First-principles data

Experimentally, Pd3V (I4/mmm) has a volume of 14.34 Å³/atom (diffraction). Calculations on L12 Pd3V with SCAN+rVV10 yield a V/N of 14.2 Å³/atom.

Calculations on GaB4As4Sb (I-4) with PET-OMAD-S (machine-learned potential) yield a V/N of 15.9 Å³/atom.

Experimentally, Bi2O2Se (I4/mmm) has a volume of 18.49 Å³/atom (diffraction). With PET-MAD-S 1.6 (machine-learned potential), we obtain for Bi2O2Se (I4/mmm) a V/N of 18.6 Å³/atom.

With GGA-PBEsol, we obtain for TiNbAu (P4/nmm) (at 16 GPa) a V/N of 15.5 Å³/atom.